Calculated properties

| compound | symmetry | method | mean atomic volume [Å^3/atom] | measured |
|---|---|---|---|---|
| monoclinic Li₂In₂GeSe₆ | No. 9 | r2SCAN | 27 | volume 25.68 Å³/atom (296 K, diffraction) |
| tetragonal MoCr₂MnAl₂ | No. 99 | r2SCAN | 14 | - |